Calculated properties

B2PN [P-4m2], on the lattice of B2AsN | HSE03 | theoretical lowest direct bandgap: 1.252 eV
monoclinic ScIn$_2$BN$_4$ [Cm] | MACE-MPA-0 (machine-learned potential) | volume per atom: 12.8 Å^3/atom
rhombohedral CrInO$_3$ [R3c] | HSE | highest spin moment of any atom: 2.892 μB [experiment: CrInO3 (Pnma): ordered moment 2.5 μB (for Cr, at 1.5 K, by neutron diffraction, on a polycrystal)]
HfSiC2 [P63mc], +1.6% biaxial strain in the (0001) plane, other dimensions held | GGA-PBEsol | electron band mass: 0.33 m₀
fluorite calcium fluoride, uniaxial strain ∥ [110]: -0.75% | PET-OMAD-S (machine-learned potential) | volume per atom: 13.2 Å^3/atom [experiment: unstrained CaF2 (Fm-3m): volume 13.50 Å³/atom (100 K, diffraction)]
AuCl, sheet, on the lattice of AuBr | GGA-PBE | theoretical VBM–CBM gap: 2.25 eV
orthorhombic GeSi$_3$O$_8$ [Pmmm], biaxial ε$_∥$ = +1.6%, (001) plane | vdW-DF-cx | directionally averaged hole effective mass (harmonic mean): 1.261 m₀ | ΔE vs. the undeformed cell: 9.894 meV/atom | half-trace of the in-plane stress tensor (compression negative): 11.30 GPa
hexagonal CrLaGe$_3$ [P6$_3$/mmc], uniaxial strain ∥ [11-20]: +3% | GGA-PBE | lattice parameter a: 6.228 Å | lattice parameter c: 5.722 Å | D$_{calc}$: 6.941 g/cc | nearest-neighbor distance averaged over all atoms: 2.641 Å | minimum first-shell distance around Cr: 2.505 Å | first-shell Cr bond distance (max.): 2.537 Å [experiment: unstrained CrLaGe3 (P63/mmc): a = 6.2, c = 5.766 Å (295 K, diffraction)]
MgCdTe2 [R3m] | GGA-PBEsol | minimum optical phonon frequency ω$_{min}$ at the Γ point (imaginary modes negative): 33.68 1/cm
trigonal ZrSiC$_2$ [P3m1] | GGA-PBEsol | theoretical lowest direct bandgap: 0.683 eV
tetragonal PbCu$_2$GeS$_4$ [I-4], biaxial ε$_∥$ = -2.4%, (001) plane | GGA-PBEsol | minimum optical phonon frequency ω$_{min}$ at the Γ point (imaginary modes negative): 26.20 1/cm
V2WMoS8 [Pmm2] | PBE+D3(BJ) | first-shell V bond distance (max.): 2.363 Å
tetragonal TaScBa$_2$O$_6$ [P4/mmm], (001) biaxial strain, ε$_∥$ = -3.6%, ε$_⊥$ = 0 | GGA-PBE | nearest-neighbor distance averaged over all atoms: 2.139 Å | minimum first-shell distance around Sc: 1.991 Å | first-shell Sc bond distance (max.): 2.228 Å
trigonal GaAl$_7$N$_8$ [P3m1] | GGA-PBEsol | volume per atom: 10.6 Å^3/atom
orthorhombic Sn$_4$Cu$_3$Au [Pmma], biaxial ε$_∥$ = -1%, (001) plane | GGA-PBEsol | average DOS within approximately ±0.4 eV of the Fermi level: 0.333 states/eV per atom | ΔE vs. the undeformed cell: 1.877 meV/atom | half-trace of the in-plane stress tensor (compression negative): -1.342 GPa
trigonal AlGaAsSb [P3m1] | r²SCAN | volume per atom: 26.1 Å^3/atom
tetragonal TiSi$_3$O$_8$ [P-4] | MACE-MPA-0 (machine-learned potential) | ΔE$_f$: -3.00 eV atom⁻¹
rhombohedral vanadium monoxide (VO) [R-3m] | WC | highest spin moment of any atom: 1.965 μB
BaTiPt4 [F-43m] | GGA-PBE (remark: doubtful: it includes the strain energy of another functional's geometry) | ΔE$_f$: -0.38 eV atom⁻¹
tetragonal Cu$_2$AgCo [P4/mmm] | r2SCAN+rVV10 | magnetic moment per atom: 0.46 μB/atom
tetragonal Sc$_3$In$_5$N$_8$ [P-4] | SevenNet-l3i5 (machine-learned potential) (remark: without LO-TO splitting) | top zone-centre optical mode: 589 1/cm
monoclinic ZrHfS$_4$ [P2/m], (100) biaxial strain, ε$_∥$ = +2%, ε$_⊥$ = 0 | r2SCAN+rVV10 | theoretical VBM–CBM gap: 1.16 eV
ordered In0.75Ga0.125Al0.125N [No. 6], -0.5% biaxial strain in the (001) plane | SevenNet-l3i5+D3(BJ) (machine-learned potential) | ΔE vs. the undeformed cell: 0.609 meV/atom | half-trace of the in-plane stress tensor (compression negative): -1.351 GPa
AlN [P-6m2] | r²SCAN | D$_{calc}$: 3.853 g/cc | nearest-neighbor distance averaged over all atoms: 2.072 Å | lattice parameter a: 2.820 Å | lattice parameter c: 2.564 Å | minimum nearest-neighbour distance for Al: 2.072 Å [experiment: AlN (2H, P63mc): density 3.26 g/cm³]
rhombohedral In$_4$P$_3$As [R3m] | CHGNet 0.3.0 (machine-learned potential) | volume per atom: 27.2 Å^3/atom
rutile-type zirconium dioxide [P4$_2$/mnm] | SevenNet-l3i5 (machine-learned potential) | volume per atom: 13.3 Å^3/atom [experiment: ZrO2 (P21/c): volume 11.74 Å³/atom (diffraction)]
orthorhombic ZnNi$_4$O$_5$ [Immm], (001) biaxial strain, ε$_∥$ = +3%, ε$_⊥$ = 0 | GGA-PBE | highest spin moment of any atom: 1.587 μB | ΔE vs. the undeformed cell: 18.92 meV/atom | half-trace of the in-plane stress tensor (compression negative): 10.46 GPa
orthorhombic barium carbonate (BaCO$_3$) [Pnma] | SCAN (remark: doubtful: it includes the strain energy of another functional's geometry) | ΔE$_f$: -2.48 eV atom⁻¹ [experiment: formation enthalpy -1219 kJ/mol, or -2.527 eV/atom (witherite, 298 K)]
rhombohedral V$_2$Al$_3$As$_3$ [R32], lattice parameters set to In$_3$V$_2$As$_3$ values | GGA-PBEsol | average DOS within approximately ±0.2 eV of the Fermi level: 0.560 states/eV per atom | spin polarization near the Fermi level: 30.18 % | highest spin moment of any atom: 1.906 μB
ZnO [F-43m] | PBEsol+D3 | volume per atom: 11.7 Å^3/atom [experiment: ZnO (P63mc): volume 11.90 Å³/atom (298 K, diffraction)]
orthorhombic InBPAs [Pmm2] | GGA-PBEsol (remark: doubtful) | average DOS within approximately ±0.2 eV of the Fermi level: 0.095 states/eV per atom
zinc-blende gallium phosphide | GFN1-xTB (tight binding) | volume per atom: 22.5 Å^3/atom [experiment: volume 20.24 Å³/atom (diffraction)]